{"formula": "AcCoSi3", "sg": "I4mm", "xc": "r²SCAN", "cell volume per atom [Å^3/atom]": 17.7}
{"formula": "Sr10As2Se7(3 1 -5) surface", "sg": "C2/m", "xc": "r²SCAN", "surface energy per unit area [J/m^2]": 0.48}
{"formula": "Sc2Hf3Ir3Cu2Sn2Sb3", "sg": "Imm2", "xc": "r²SCAN", "E_form [eV per atom]": -0.85}
{"formula": "ZnInGaSnAs2P2", "sg": "P-421m", "xc": "r²SCAN+rVV10", "mass density [g/cm3]": 5.06, "ΔE vs. competing phases [meV atom⁻¹]": 26, "cohesive energy per atom [eV per atom]": 3.32}
{"formula": "CaCrO4", "sg": "I41/amd", "xc": "r²SCAN+U", "E_form [eV per atom]": -2.46, "observed": "formation enthalpy -1379 kJ/mol (298.15 K)"}
{"formula": "H3P5O9", "sg": "P-1", "xc": "r²SCAN", "mass density [g/cm3]": 1.81, "cohesive energy per atom [eV per atom]": 4.54}
{"formula": "CaHf31C16N16", "sg": "Cm", "xc": "r²SCAN", "computed energy band gap [eV]": 0.00}
{"formula": "KIr2Sb2", "sg": "I4/mmm", "xc": "r²SCAN+rVV10", "total magnetic moment per atom [Bohr magnetons per atom]": 0.00}
{"formula": "BaCu2GeSe2S2", "sg": "C2", "xc": "r²SCAN", "E_form [eV per atom]": -0.87}
{"formula": "CaAlC", "sg": "R-3m", "case": "(0001) surface", "xc": "r²SCAN+rVV10", "surface energy per unit area [J/m^2]": 0.88}
{"formula": "Mg4InPTe4", "sg": "Imm2", "xc": "a search for surface states (r²SCAN)", "computed Eg(surface, semilocal) [eV]": 1.92}
{"formula": "radium chloride (RaCl2)", "sg": "Fm-3m", "case": "no spin", "xc": "r²SCAN+rVV10", "mass density [g/cm3]": 4.71, "cohesive energy per atom [eV per atom]": 4.36, "observed": "RaCl2 (Pnma): density 4.91 g/cm³"}
{"formula": "SbP8", "sg": "C2/m", "xc": "r²SCAN+rVV10", "mass density [g/cm3]": 3.17, "ΔE vs. competing phases [meV atom⁻¹]": 21, "cohesive energy per atom [eV per atom]": 3.44, "density of states at the Fermi energy [per eV per atom]": 0.06}
{"formula": "BaBeO2", "sg": "Cmcm", "xc": "HSE06", "computed minimum direct energy gap [eV]": 4.62, "computed SOC-corrected band gap [eV]": 4.35}
{"formula": "La5Y3O12", "sg": "I212121", "xc": "HSE06", "computed minimum direct energy gap [eV]": 4.91, "computed SOC-corrected band gap [eV]": 4.69, "mass density [g/cm3]": 5.65, "ΔE vs. competing phases [meV atom⁻¹]": 26}
{"formula": "Ti3N2Cl2", "sg": "R-3m", "case": "(0001) surface", "xc": "r²SCAN", "surface energy per unit area [J/m^2]": 0.03}
{"formula": "SrY4Si3O13", "sg": "P63", "xc": "r²SCAN", "cell volume per atom [Å^3/atom]": 12.5}
{"formula": "CaPbSiO5(1 0 0) surface", "sg": "C2/c", "xc": "r²SCAN", "ionization energy [eV]": 6.81}
{"formula": "ordered BeTe0.5Se0.5", "sg": "Pna21", "xc": "a search for surface states (r²SCAN)", "remark": "may differ on a face or cut of like energy", "computed Eg(surface, semilocal) [eV]": 2.83}
{"formula": "Na3LiSn2O6(0 2 1) surface", "sg": "C2/m", "xc": "r²SCAN", "surface energy per unit area [J/m^2]": 1.06}
{"formula": "Cd3BeO4", "sg": "Pmn21", "xc": "HSE06 (on a learned potential's structures, which DFT didn't relax again where its forces were small, with any size correction from that potential's own relaxations, and in HSE06's lattice)", "Em (Cu_i, lowest-barrier path, HSE06) [eV]": 0.72}
{"formula": "VAl12", "sg": "P63/m", "xc": "r²SCAN", "E_form [eV per atom]": -0.02}
{"formula": "CuSi2O5", "sg": "P21/c", "xc": "r²SCAN+U+rVV10", "mass density [g/cm3]": 3.46, "ΔE vs. competing phases [meV atom⁻¹]": 27}
{"formula": "barium bromide (BaBr2)", "sg": "P-3m1", "xc": "r²SCAN+rVV10", "E_form [eV per atom]": -2.40, "observed": "BaBr2 (Pnma): formation enthalpy -757.2 kJ/mol (quoted from a thermochemical compilation)"}